Computed values

| Crystal | Symmetry | System | Theory | Result | experiment |
|---|---|---|---|---|---|
| Si₃GeO₈ | C2, No. 5 | - | LDA | direction-averaged hole mass mh (harmonic mean) 2.319 mₑ | - |
| Al₄SbPAs₂ | Pm, No. 6 | uniaxial strain ∥ [001]: +1.5% | GGA-PBE | wavenumber of the lowest-lying optical phonon at the Brillouin zone centre (negative if imaginary) 59.74 cm⁻¹ | - |
| nickel monogermanide | Pmmn, No. 59 | - | GGA-PBE | ρ 8.128 g cm⁻³; mean nearest-neighbour (NN) spacing 2.377 Å; lattice parameter a 3.283 Å; cell parameter along the b axis 3.369 Å; c-axis lattice parameter 4.852 Å; average Ge-site bond length (10 nearest neighbors) 2.629 Å | - |
| wurtzite lithium fluoride | - | - | GGA-PBEsol | elastic constant C33 66.67 GPa; elastic constant C44 24.56 GPa; νH 0.334; isotropic aggregate VP 6.150 km s⁻¹; isotropic aggregate VS 3.071 km s⁻¹; Debye temperature from elastic wave velocities 476.9 K | LiF (Fm-3m): Poisson's ratio 0.225, longitudinal speed of sound 7.32 km/s, transverse speed of sound 4.31 km/s, Debye temperature 700 K (273 K, from elastic constants) |
| hafnium(IV) silicate | P-6m2, No. 187 | biaxially strained by -4.5% in the (0001) plane, cell otherwise fixed | GGA-PBEsol | wavenumber of the lowest-lying optical phonon at the Brillouin zone centre (negative if imaginary) -198.5 cm⁻¹; one-third of the trace of the high-frequency dielectric tensor 2.244; long-wavelength index of refraction (isotropic average) 1.498; birefringence (ne − no) 0.016 | unstrained HfSiO4 (phase not stated): electronic permittivity 3.8 |
| V₂NbTaO₁₀ | Pm, No. 6 | - | GGA-PBE | volume 16 Å³ per atom | - |
| siderite (FeCO3) | R-3c | -2% biaxial strain in the (11-20) plane | SevenNet-0 (machine-learned potential) | E_strain 3.692 meV atom⁻¹; ⟨σ∥⟩ (tension positive) -3.019 GPa | - |
| Al₄TeSeS₂ | P3m1, No. 156 | - | MACE-MPA-0+D3(BJ) (machine-learned potential) | elastic constant C44 11.96 GPa | - |